Calculated properties

AlInN2 (P4/mmm, no. 123) by PBE → arithmetic mean of the Voigt and Reuss shear moduli 126.7 GPa, Hill-averaged Young's modulus 312.5 GPa, stiffness matrix element C11 395.4 GPa, stiffness matrix element C12 50.41 GPa, stiffness matrix element C13 140.4 GPa
corundum O3V2, -3% isotropic strain within the (10-10) plane by PBEsol → calculated band gap E_g 0.00 eV [measured: unstrained O3V2 (monoclinic, antiferromagnetic insulator, C2/c): band gap = 0.75 eV (single crystal, optical conductivity)]
Li2TaSbO6 (P4/m) by LDA (VWN) → calculated direct gap E_g,dir 2.346 eV
RuCoSnAl (P4mm), +2% biaxial strain in the (001) plane by PBE → lattice constant a 3.162 Å, cell length c 5.920 Å, density 8.575 g/cm^3, mean NN distance 2.653 Å, minimum first-shell distance around Ru 2.641 Å, longest Ru–neighbour distance in the first coordination sphere 3.162 Å